First-principles data

TaS2, neutral vacant tantalum site in a sheet, 36-atom supercell
functional: DFT-PBEsol
density of states within about 0.4 eV of the Fermi level: 0.363 states/eV per atom

Mg3Zn2HgO6 (C2), (100) surface, 9.8 Å film
functional: DFT-PBEsol
theoretical band gap: 1.29 eV

ZnCdMgTe3 (11-20) surface (P3m1, no. 156), thickness t = 9.1 Å
functional: HSE06@PBE
theoretical band gap: 2.47 eV

Al2In6P6SbAs (Cm, no. 8)
functional: PET-MAD-S 1.6 (machine-learned potential)
bulk modulus: 63 GPa

Zr3S2Se2Te2 (C2, no. 5)
functional: r2SCAN+D3(BJ)
mean distance from Zr to its 6 nearest neighbours: 2.720 Å

Ni3FeB4 (010) surface (Amm2, no. 38), thickness t = 7.1 Å
functional: DFT-r2SCAN
density of states within about 0.2 eV of the Fermi level: 0.350 states/eV per atom
spin polarisation near the Fermi level: 9.76 %
largest spin moment on one atom: 2.149 μB

MoW2Ta2 (010) surface (Fmm2, no. 42), thickness t = 4.6 Å
functional: DFT-r2SCAN
theoretical band gap: 0.00 eV

wurtzite GaP (P63mc), (11-20) surface, 7.7 Å film
functional: DFT-PBEsol
mean distance to the nearest neighbour: 2.317 Å
distance between the film's outermost nuclei: 6.121 Å
shortest distance between two atoms: 2.295 Å

ZnCuO2, (110)-oriented film, thickness ≈ 8 Å, indexed as {110} in the underlying tetragonal cell
functional: HSE03
theoretical band gap: 0.24 eV

MoWS2Se2 (P3m1, no. 156), scandium dopant on a molybdenum site, 1 of 4 replaced
functional: PBE+D3(BJ)
remark: doubtful: the moment doesn't fit the electron count, so bands are partly filled on this k-mesh
net spin moment of the cell: 2.064 μB
largest spin moment on one atom: 0.393 μB

SnHf2SiO8 (Pmm2, no. 25)
functional: DFT-PBE
mean electron effective mass: 0.95 electron masses

zabuyelite (Li2CO3), (001)-oriented surface, thickness t = 5.8 Å
functional: HSE06@PBE
theoretical smallest direct gap: 6.807 eV
measured: bulk Li2CO3 (C2/c): optical gap 7.5 eV (roughly, between 7.1 and 7.6 eV by the onset's assumed shape, at 295 K, by reflection electron energy loss spectroscopy)

2H-WS2 (P63/mmc), neutral W interstitial, 24-atom cell
functional: rev-vdW-DF2
largest shift of a host atom: 0.972 Å

AlGa2As3 (010) surface (Cm, no. 8), thickness t = 12.1 Å
functional: DFT-PBEsol
mean distance to the nearest neighbour: 2.450 Å
distance between the film's outermost nuclei: 10.57 Å
shortest distance between two atoms: 2.429 Å

Hf4Zr2Ni3Pt3Ge6 (Pmm2)
functional: DFT-PBEsol
mean electron effective mass: 0.60 electron masses

Sn6ZnMgO8, 2D form
functional: DFT-PBE
theoretical band gap: 2.65 eV

PbCdPt (F-43m, no. 216)
functional: DFT-PBEsol
remark: without LO-TO splitting
highest zone-center phonon frequency: 124 cm⁻¹

SiGe (P3m1), neutral Ge vacancy, 36-atom cell
functional: DFT-PBE
remark: doubtful
net spin moment of the cell: 0.490 μB
largest spin moment on one atom: 0.091 μB

InGaN2 (P-4m2), neutral Ga vacancy, 32-atom cell
functional: PBE+D3(BJ)
net spin moment of the cell: 3 μB
largest spin moment on one atom: 0.660 μB

WGeSi (C2/m, no. 12), neutral vacant silicon site, 36-atom cell, μ_i = μ_i(pure element)
functional: PET-OMAD-S (machine-learned potential)
formation energy: 2.16 eV

PbTe (Fm-3m), (110) surface, 4.5 Å film
functional: RPBE
ionization potential: 4.34 eV
measured: PbTe (Fm-3m): ionisation energy 5 eV (photoemission threshold)

TlCsIBr2 (P4/mmm, no. 123)
functional: DFT (LDA)
theoretical band gap: 0.00 eV

TaHf2C3 (001) surface (I4/mmm, no. 139), thickness t = 13.6 Å
functional: SevenNet-0 (machine-learned potential)
surface energy: 1.59 J/m²

Fe4CoNi3 (Cmmm)
functional: PET-OMat-S (machine-learned potential)
shear modulus (Hill average): 70.08 GPa
Young's modulus (Hill average): 183.5 GPa
Poisson's ratio (Hill average): 0.309

Co3IrSi4 (R3, no. 146), nickel dopant on an iridium site, 1 of 4 replaced
functional: DFT-r2SCAN
lattice constant a: 6.308 Å
lattice constant c: 7.759 Å
mean distance from the doped site to its 13 nearest neighbours: 2.534 Å
change in volume per atom: -1.419 %

MnFePt6 (P4/mmm)
functional: DFT-PBE
net magnetic moment: 1.10 μB per atom

epsilon-GaTe, 2D form, layer count 1
functional: r2SCAN+D4
ionization potential: 5.56 eV
measured: GaTe (C2/m): ionisation energy 4.95 eV

Al6Cu (100) surface (C2/m, no. 12), thickness t = 16.8 Å
functional: DFT-PBEsol
mean distance to the nearest neighbour: 2.691 Å
distance between the film's outermost nuclei: 15.62 Å
shortest distance between two atoms: 2.610 Å

InSc4N5 (010) surface (Immm, no. 71), thickness t = 9.0 Å
functional: DFT-PBEsol
electron affinity: 3.28 eV

In3NAs2 (P3m1, no. 156), germanium dopant on an arsenic site (site 1 of 2), 12.5% Ge-doped
functional: DFT-PBE
density of states within about 0.4 eV of the Fermi level: 0.168 states/eV per atom

In10Ta9Hf3 (C2/m, no. 12)
functional: DFT-r2SCAN
density of states within about 0.4 eV of the Fermi level: 0.578 states/eV per atom

zinc blende GaN (110) surface (F-43m, no. 216), thickness t = 11.1 Å
functional: MS2
ionization potential: 5.90 eV
measured: GaN (P63mc): ionisation energy 7.5 eV (p-type; sum of electron affinity and band gap)